Calculated properties

| Formula | Space group | Case | observed | Functional | Result |
|---|---|---|---|---|---|
| La3Au3Sb4 | I-43d | start: r²SCAN | - | G0W0 from r²SCAN | E_g,dir − E_g (G0W0 on r2SCAN) 0.16 eV |
| orthorhombic Cr1 O3 Ti1 | Ibca | - | - | r²SCAN+U+rVV10 | ρ 4.71 g/cm3 |
| Li3FeNbO5 | Cm | - | - | DFT-HSE06 | net magnetization 0.00 Bohr magnetons per atom |
| Cu2MnAl Heusler alloy | Fm-3m | - | Debye temperature = 376 K (from elastic constants, from the elastic constants measured at 300 K by Michelutti et al.) | PBEsol, from the elastic constants | compressional wave speed in the polycrystal 5.50 km/s; polycrystalline transverse sound velocity 2.69 km/s; θ_D from the elastic constants C_ij 352 K |
| CsFe3O6 | P312 | - | - | DFT-HSE06 | E_g^HSE06 2.08 eV |
| La5Ru2Pb | I4/mcm | - | - | DFT-PBE | ρ 7.77 g/cm3; energy relative to the most stable decomposition products -30 meV per atom; energy of cohesion 5.09 eV/atom; density of states at the Fermi energy 1.12 per eV per atom |
| rhombohedral Sb4 Se3 Sn2 Te2 | R-3m | - | - | DFT-PBE | formation energy from the elements -0.24 eV/atom |
| RbMnP | P4/nmm | - | - | DFT-PBE | net magnetization 0.00 Bohr magnetons per atom |
| BaNi2Al9 | P6/mmm | - | density = 3.8 g/cm³ (single crystal, measured density) | DFT-r2SCAN | ρ 3.86 g/cm3; energy relative to the most stable decomposition products -10 meV per atom; energy of cohesion 4.04 eV/atom; density of states at the Fermi energy 0.32 per eV per atom |
| MnNpF6 | R-3 | - | - | r²SCAN+U | calculated band-gap energy 1.92 eV |
| TlMnF3 | Pm-3m | - | - | a test of r²SCAN+U's magnetic order (no splitting calculated) | HSE06-calculated average altermagnetic (AM) splitting of opposite-spin bands 0.000 eV |
| CoPt3 | Pm-3m | - | volume = 14.06 Å³/atom (diffraction) | DFT-PBE | average volume per atom 14.7 Å^3/atom |
| tetragonal Cs1 K1 O5 Sr1 W1 | P4/nmm | - | - | DFT-r2SCAN | net magnetization 0.00 Bohr magnetons per atom |
| cubic Ge1 Rh1 Ru1 Ti1 | F-43m | - | - | DFT-r2SCAN | average volume per atom 14.1 Å^3/atom |
| Sr4Fe3ZrO12 | Im-3 | - | - | DFT-PBE | largest atom-resolved magnetic moment 2.87 Bohr magnetons; μ_0M 0.56 T; abs(P(E_F)) 11 %; min(E_non-FM) − E_FM 30 meV per magnetic atom |
| tetragonal Cd1 Mg4 Se5 | I-4 | - | - | HSEsol | average volume per atom 26.2 Å^3/atom |